At the DFT (LDA) level, SrPb2Te3 in Immm (on the lattice of SrSn2Te3) shows a calculated lowest direct bandgap of 1.224 eV.
According to DFT-PBEsol, Cd₄HgTe₅ in R3m has a calculated lowest direct bandgap of 0.194 eV. Experimentally, Cd4HgTe5 (alloy, F-43m) has a band gap of 1.05 eV (300 K, optical transmission).
At the HSE06+D3 level, Br₂CSe₄ in Pna2₁ (-0.75% axial strain in the [010] direction) shows a calculated lowest direct bandgap of 2.642 eV, an elastic strain energy of 0.012 meV atom⁻¹ and a σ (uniaxial, tension positive) of -0.028 GPa.
According to r2SCAN+D3(BJ), AsSbSe₄ in P-1 has a calculated lowest direct bandgap of 1.005 eV.